Simulation summary

crystal  space group  system  lab value  theory  remark  result
GeZrO4  P2_1/m  +2% strain applied along the [010] axis  unstrained GeZrO4 (I41/a): volume = 10.41 Å³/atom (diffraction)  SevenNet-l3i5 (machine-learned potential)  -  volume 12 Å³/atom
Sr2OI2  Ibam  +1% biaxial strain in the (100) plane  -  HSE06@PBE  -  calculated Eg^dir 4.361 eV
Cd4SSeTe2  Pm  at 1.5 GPa  -  DFT-HSE06  -  calculated band-gap energy 1.0 eV
ordered W0.5Mo0.5Te2  P-6m2  -  -  LDA+SOC  without LO-TO splitting  highest-frequency Γ mode without LO–TO splitting 292 cm⁻¹
2H-zinc monoselenide  -  -0.75% (0001) biaxial strain  unstrained ZnSe (P63mc): volume = 22.39 Å³/atom (diffraction)  DFT-PBE  -  volume 24 Å³/atom
elemental bismuth  C2/m  -  Bi (R-3m): volume = 34.99 Å³/atom (4 K, diffraction)  DFT-PBEsol  -  volume 33 Å³/atom
aluminum orthotantalate  P2/c  -  -  HSE06@PBE  -  calculated band-gap energy 5.4 eV
PtPdF8  C2  -0.5% strain applied along the [100] axis  -  DFT-PBE  -  strain-induced change in total energy 0.069 meV per atom; σ (uniaxial, tension positive) -0.172 GPa
Ni2InSb  Pmn2_1  under uniaxial strain of -4.5% in the [001] direction, other dimensions fixed  -  CHGNet 0.3.0 (machine-learned potential)  -  strain-induced change in total energy 11.91 meV per atom; σ (uniaxial, tension positive) -5.061 GPa
Sr2RuSnO6  P4/mmm  -  -  DFT-PBEsol  doubtful  net spin moment 0.1 μ_B/atom
cubic zirconium(IV) oxide  -  -  ZrO2 (monoclinic, P21/c): smallest direct gap = 5.3 eV (electron energy loss spectroscopy)  mBJ  -  calculated Eg^dir 4.977 eV
LaYNb2O8  P2  +1.5% (100) biaxial strain  -  PET-OMat-S (machine-learned potential)  -  strain-induced change in total energy 4.063 meV per atom; mean in-plane stress σ∥ (positive = tensile) 3.197 GPa
Ga3AlN4  P3m1  +1.6% uniaxial strain along [0001]  Ga3AlN4 (alloy, P63mc): band gap = 3.95 eV (film, 106 nm, 300 K, spectroscopic ellipsometry)  PBE0@PBE  -  calculated Eg^dir 4.155 eV
BST 50/50  R3m  -0.75% (0001) biaxial strain  -  rigid-ion Morse (force field)  doubtful  volume 12 Å³/atom
rock salt lanthanum monoarsenide  Fm-3m  -2% (001) biaxial strain  -  MACE-MPA-0 (machine-learned potential)  -  softest optical mode frequency at q = 0 (negative if unstable) 110.6 cm⁻¹
CoCrGe2  P2_1  -3% strain applied along the [001] axis  -  DFT-PBE  -  DOS within ~0.2 eV of EF 0.737 states/eV per atom; spin polarisation of the electronic states near the Fermi level -12.71 %; maximum spin magnetic moment on a single atom 0.868 Bohr magnetons; strain-induced change in total energy 7.061 meV per atom; σ (uniaxial, tension positive) -5.946 GPa
NbSi3CGe3  R3m  -  -  GFN1-xTB (tight binding)  without LO-TO splitting  highest-frequency Γ mode without LO–TO splitting 682 cm⁻¹
Zr5Al2C3  R-3m  -  -  DFT-PBE  doubtful  DOS within ~0.2 eV of EF 0.286 states/eV per atom
RuNi2Co3  P3m1  -  -  DFT-PBE  -  formation energy per atom 0.1 eV atom⁻¹
Ta5SbAs3  Cm  +1% biaxial strain in the (001) plane  -  CHGNet 0.3.0 (machine-learned potential)  -  strain-induced change in total energy 0.928 meV per atom; mean in-plane stress σ∥ (positive = tensile) 0.744 GPa
Au4C2Ge  R3m  -  -  rev-vdW-DF2  -  DOS within ~0.2 eV of EF 0.440 states/eV per atom
Ca2SnPCl3  P4/mmm  -  -  DFT-PBE  doubtful: the k-mesh, or the interpolation on it, may be too coarse  DOS within ~0.2 eV of EF 0.117 states/eV per atom
α-mercury diiodide  P4_2/nmc  -  bulk modulus = 15.08 GPa (tetragonal, 293 K, adiabatic, Hill average of single-crystal elastic constants, ultrasonic pulse)  MACE-MPA-0+D3(BJ) (machine-learned potential)  -  B0 9 GPa
W2SO9  Cmmm  at 6 GPa  -  BLYP  -  volume 13 Å³/atom
Co2PtNiSi4  Pm  -  -  GFN1-xTB (tight binding)  doubtful: it relaxed to a cell whose proportions differ from the given one's by over 8%  softest optical mode frequency at q = 0 (negative if unstable) 83.62 cm⁻¹
ordered Mg0.5Cd0.5Se  R3m  -  -  RPBE  -  calculated Eg^dir 1.323 eV
Pt2PdNiGe4  Pm  pressurized to 6 GPa  -  DFT-PBE  -  volume 15 Å³/atom
vanadium(IV) telluride  -  two-dimensional (2D) nanosheet  -  DFT-r2SCAN  -  ionization energy 5.3 eV
Sc2InAl2N5  I4/mmm  +1% uniaxial strain along [001]  -  DFT-r2SCAN  -  CBM effective mass 0.33 m_e
ZnO  -  sheet  -  PET-MAD-S 1.6 (machine-learned potential)  -  mean 2D Young's modulus 70.59 N/m
CdCl2  R-3m  +0.75% uniaxial strain along [1-100]  unstrained CdCl2 (R-3m): band gap = 6.4 eV (single crystal, near-normal-incidence reflectance)  HSE06@PBE  -  calculated band-gap energy 4.7 eV
InAlO3  Cm  -1.5% uniaxial strain along [001]  -  DFT-PBE  -  a-axis length 12.26 angstrom; cell parameter along the b axis 3.132 angstrom; lattice parameter c 6.373 angstrom; mass density 5.374 g/cm³; average nearest-neighbor distance ⟨dNN⟩ 1.915 angstrom; smallest first-neighbour distance of aluminum 1.818 angstrom